Simulation summary

Mg5Zn4 (I4/mmm) | PET-MAD-S 1.6 (machine-learned potential) | bulk modulus 51 GPa
ordered Sb₂S₁.₅Te₁.₅ (P2/m), 2D slab, 2 layers thick | rVV10 | ionization energy 5.2 eV
NaP₂S₆Sc (Fdd2), Hf_Sc, 1 out of 4 | HSE06 | theoretical widest gap near the Fermi level 2.683 eV | theoretical gap between filled and empty levels 0.950 eV | net spin moment of the cell 1 μB | largest spin moment on one atom 0.399 μB
Sr₂Ta₂O₇ (strontium pyrotantalate) (C2/m) | HSE06 | formation energy -3.1 eV/atom
AcBaIO₂ (I4mm) | MACE-MPA-0 (machine-learned potential) | bulk modulus 35 GPa
GeNi₃PdSi (P3m1), (112̄0) face, 4.0 Å thick film | HSEsol | work function 5.1 eV
InO₃Sb (R3̄) | rev-vdW-DF2 | hole mass (harmonic mean over directions) 2.002 m_e
Al₇Ca₃Mg₂ (C2/m) | PET-MAD-S 1.6 (machine-learned potential) | bulk modulus 54 GPa
Pt₄Sb₄Zr₃ (I4̄2m), Sb_Zr× (site 1 of 2), supercell size: 33 atoms, reference: pure elements | HSE06 (remark: doubtful: it includes the strain energy of another functional's geometry) | formation energy 3.4 eV
Cu3AsS4 (I-42m), Zn substituting for As, 1 in 5 | r2SCAN | substitution energy -1.1 eV
ordered PbSe₀.₅Te₀.₅ (Pmmn), (100) face, 17.7 Å thick film | HSE06 | theoretical smallest direct gap 1.042 eV; vs observed: bulk PbSe0.5Te0.5 (alloy, Fm-3m): band gap 0.3 eV (300 K, optical gap)
CaCoGe₂Ni (I4̄m2) | r2SCAN | lattice constant a 4.025 Å | lattice constant c 10.07 Å
Au₂I₄RbTl (I222), (010) face, 12.8 Å thick film | r2SCAN | electron affinity 3.1 eV
B₄Co₃Fe₄Ni (Amm2), V_B×, supercell size: 36 atoms, reference: pure elements | r2SCAN | formation energy 1.2 eV
Rh3Sn4, (100) film, about 12 Å thick, with Co for the outermost Rh | PBEsol | density of states within about 0.2 eV of the Fermi level 0.723 states/eV per atom | spin polarisation near the Fermi level -23.47 % | largest spin moment on one atom 0.843 μB
Cd₅HgSe₅Te (Cm), Sb_Cd (site 5 of 5), 1 out of 15 | HSE06 | theoretical widest gap near the Fermi level 1.103 eV | theoretical gap between filled and empty levels 0.000 eV
La₃Ni₇Pd₂ (C2/m), Au_Pd, 1 out of 6 | r2SCAN | lattice constant a 8.860 Å | lattice constant b 5.114 Å | lattice constant c 8.986 Å | mean distance from the doped site to its 12 nearest neighbours 2.811 Å | change in volume per atom 0.584 %
CuInMg₂Se₄ (Cm), Hf_In, 1 out of 6 | r2SCAN | lattice constant a 15.28 Å | lattice constant b 4.212 Å | lattice constant c 7.204 Å | mean distance from the doped site to its 4 nearest neighbours 2.544 Å | change in volume per atom 0.371 %
As₄CdIn₂Sn (I4̄2m) | r2SCAN | lattice constant a 6.138 Å | lattice constant c 12.09 Å
anti-ThCr2Si2-type BiLa$_{2}$O$_{2}$, aluminum replacing bismuth, 1 in every 5 substituted | PBEsol | density of states within about 0.4 eV of the Fermi level 0.291 states/eV per atom
AgGa2S3I (Cm), Se substituting for S (next to 2 Ag and 2 Ga), 1 in 15 | HSE06 | theoretical widest gap near the Fermi level 2.030 eV | theoretical gap between filled and empty levels 2.030 eV
InSb3SeSTe4 (Pm) | rev-vdW-DF2 | volume 30 Å³/atom
AgAu₂Ca₄Pd (R3̄m) | PET-OMat-S (machine-learned potential) | formation energy -0.7 eV/atom
stannite Cu₂HgSiTe₄, S_Te, 1 out of 16 | PET-OMat-S (machine-learned potential) | substitution energy -0.3 eV